Crystal	Space group	Case	Theory	Result	expt.
Ge2SiN4	Cc	+2.4% biaxial strain in the (001) plane	PET-OMAD-S+D3(BJ) (machine-learned potential)	V/N 11 Å3/atom	-
cubic perovskite rubidium manganese trifluoride	-	-3% biaxial strain in the (001) plane	PBE+U	net magnetic moment μ 0.0 Bohr magnetons per atom	-
NaGaO2	R-3m	-	MACE-MPA-0 (machine-learned potential)	V/N 11 Å3/atom	NaGaO2 (Pna21): volume 13.12 Å³/atom (diffraction)
Ag3In2Sn	P4/mmm	+2.25% uniaxial strain along [100], other dimensions held	DFT (PBEsol)	stress along the uniaxial loading direction (positive for tension) 2.004 GPa	-